Computed values

formula & symmetry & method & length of lattice vector a [Å] & unit cell dimension b [Å] & lattice constant c [Å] & measured \\
\hline
Cr$_2$SiO$_4$ & Fddd, No. 70 & r²SCAN0 & 5.663 & 9.658 & 11.134 & a = 5.701, b = 9.585, c = 11.165 Å (diffraction, on the paper's own axes) \\